Simulation summary

Ni3Sn4 [P-3m1]; PET-OMat-S (machine-learned potential); average volume per atom 19 Å^3/atom [observed: Ni3Sn4 (C2/m): volume = 17.86 Å³/atom (diffraction)]
TaNiB [Cmcm], at 4 GPa; DFT-PBEsol; average volume per atom 11 Å^3/atom
KTlInTiCl6 [R3], -1% equibiaxial strain in (11-20); MACE-MPA-0 (machine-learned potential); average volume per atom 31 Å^3/atom
InAlP2 [P-4m2]; DFT-PBEsol; average volume per atom 23 Å^3/atom
Hf2OF5 [Immm]; DFT-PBEsol; average volume per atom 17 Å^3/atom
vanadium disulfide (VS2) [Fd-3m]; MACE-MPA-0 (machine-learned potential); average volume per atom 18 Å^3/atom
WCo2Zn [P4/mmm], -2.4% equibiaxial strain in (001); rMS-RPBEl; average volume per atom 12 Å^3/atom
Sr2PtCu [P63/mmc]; DFT-PBEsol; average volume per atom 31 Å^3/atom
LaIrGe2 [Cmcm]; DFT-r2SCAN; average volume per atom 21 Å^3/atom
Mg4Ge3Se5Te2 [R3m], -2% equibiaxial strain in (0001); MACE-MPA-0 (machine-learned potential); average volume per atom 23 Å^3/atom
Pd5Ni4 [Immm]; DFT-r2SCAN; average volume per atom 13 Å^3/atom
PdAuAgIn [F-43m]; DFT-r2SCAN; average volume per atom 17 Å^3/atom
Zr3TiS8 [R-3m], at 4 GPa; HSE06+D3; average volume per atom 20 Å^3/atom
BaSb3 [P21/c], -1.2% biaxial strain in the (001) plane; DFT-r2SCAN; average volume per atom 37 Å^3/atom
Ba2RuHgO6 [Fm-3m]; BEEF-vdW; average volume per atom 16 Å^3/atom
Ag3Cu2NiSn2 [R3m]; DFT (LDA); average volume per atom 15 Å^3/atom
VFe2Pd6 [Fmmm]; DFT-r2SCAN (remark: doubtful); average volume per atom 14 Å^3/atom
SiO2 [P6322], -0.8% uniaxial strain along [11-20]; DFT-PBEsol; average volume per atom 16 Å^3/atom [observed: unstrained SiO2 (P3221): volume = 12.57 Å³/atom (diffraction)]
orthorhombic AgCNS [Pnnm], -2% uniaxial strain along [001]; DFT-r2SCAN; average volume per atom 20 Å^3/atom [observed: unstrained AgCNS (Pnnm): volume = 20.16 Å³/atom (diffraction)]
SnGe2Br6 [C2/m]; r2SCAN+rVV10; average volume per atom 31 Å^3/atom
cotunnite hafnium oxide [Pnma]; DFT-r2SCAN; average volume per atom 10 Å^3/atom [observed: HfO2 (P21/c): volume = 11.53 Å³/atom (diffraction)]
Cr4Zn2CAs [P-3m1]; DFT-r2SCAN (remark: doubtful); average volume per atom 14 Å^3/atom
LiAlSn2O6 [Pmm2]; DFT-PBEsol; average volume per atom 12 Å^3/atom
Ti2CGe MAX phase; DFT (LDA); average volume per atom 13 Å^3/atom
BaPbTiSe4 [P21/m]; DFT-r2SCAN; average volume per atom 31 Å^3/atom
CuAu6Al [P4/mmm]; DFT-PBEsol; average volume per atom 16 Å^3/atom
Hf2NbSn [Cmcm]; r2SCAN+SOC; average volume per atom 20 Å^3/atom
AlNi2Cu5 [C2/m], external pressure of 15 GPa; DFT-PBEsol; average volume per atom 11 Å^3/atom
karrooite (magnesium dititanate) [Cmcm], -1.6% equibiaxial strain in (010); DFT-r2SCAN; average volume per atom 11 Å^3/atom [observed: unstrained MgTi2O5 (Cmcm): volume = 11.37 Å³/atom (diffraction)]
InSbS2 [P4/mmm]; DFT-HSE06; average volume per atom 23 Å^3/atom
zinc cyanamide (ZnCN2) [P63/mmc]; PET-MAD-S 1.6 (machine-learned potential); average volume per atom 11 Å^3/atom [observed: ZnCN2 (I-42d): volume = 13.16 Å³/atom (293 K, diffraction)]
C4H12F4O2Se2Sn2 [P-1], external pressure of 2 GPa; r2SCAN+D3(BJ); average volume per atom 11 Å^3/atom